Li-Ru-Al compound Li2RuAl (F-43m, no. 216)
functional: PBEsol
lowest ω_opt(Γ) (< 0 if imaginary): 255.8 1/cm

niobium telluride NbTe4 (P4/mcc, no. 124)
functional: PBE
ΔH_f: -0.32 eV/atom

Mg5S5SeZn (P2, no. 3)
functional: LDA
ΔH_f: -1.29 eV/atom

potassium tin oxide K4SnO4 (P-1, no. 2)
functional: PBEsol
a-axis length: 6.487 Å
cell length b: 6.489 Å
cell parameter along the c axis: 9.749 Å
theoretical density: 3.140 g/cm³
avg. NN distance r_NN: 2.282 Å
shortest Sn–neighbor distance in the first coordination shell: 1.971 Å
experimental value: density 3.12 g/cm³

Al2As2GaSb (P3m1, no. 156)
functional: PBEsol
remark: without LO-TO splitting
highest phonon wavenumber at q = 0 (without LO–TO splitting): 365 1/cm

In4SSe3 (P3m1, no. 156)
functional: PBE+D3(BJ)
theoretical E_g (direct): 0.371 eV

HfSe2 (I-42d)
functional: PBE
theoretical density: 5.228 g/cm³
avg. NN distance r_NN: 2.527 Å
a-axis length: 6.266 Å
cell parameter along the c axis: 10.88 Å
average Hf-site bond length (4 nearest neighbors): 2.527 Å
experimental value: HfSe2 (P-3m1): density 7.46 g/cm³

YLiSi (P-62m), -3.6% biaxial strain in the (0001) plane, other dimensions held
functional: PBEsol
remark: doubtful
near-Fermi-level density of states (DOS, window half-width ≈ 0.2 eV): 0.110 states/eV per atom

B2 AgMg (Pm-3m, no. 221)
functional: PBE+SOC
near-Fermi-level density of states (DOS, window half-width ≈ 0.2 eV): 0.281 states/eV per atom
average v_F: 12.64 10⁵ m/s

Si-XII
functional: EDIP (force field)
remark: doubtful: it relaxed to a cell whose proportions differ from the given one's by over 8%
atomic volume: 18.5 Å³ per atom
experimental value: Si (Fd-3m): volume 20.02 Å³/atom (300 K, diffraction)

ScGa2AlN4 (Pm)
functional: GW (G0W0@PBE)
theoretical E_g (direct): 3.735 eV

magnesium zinc oxide MgZnO2 (P4/mmm, no. 123), under uniaxial strain of -1.5% in the [110] direction
functional: PBEsol
lowest ω_opt(Γ) (< 0 if imaginary): 177.1 1/cm
mean clamped-ion dielectric constant: 4.256

barium strontium oxide BaSrO2 (R-3m, no. 166), applied [0001]–[11-20] shear of +1.5%
functional: LDA
remark: without LO-TO splitting
highest phonon wavenumber at q = 0 (without LO–TO splitting): 415 1/cm

magnesium mercury telluride MgHg2Te3 (I-4m2, no. 119), under uniaxial strain of -1.6% in the [110] direction
functional: r²SCAN
atomic volume: 34.8 Å³ per atom

cadmium zinc oxide CdZn5O6 (Amm2, no. 38)
functional: SevenNet-0+D3(BJ) (machine-learned potential)
atomic volume: 14.7 Å³ per atom

RbInZr2O6 (I-42m), at 2 GPa
functional: LDA
atomic volume: 12.7 Å³ per atom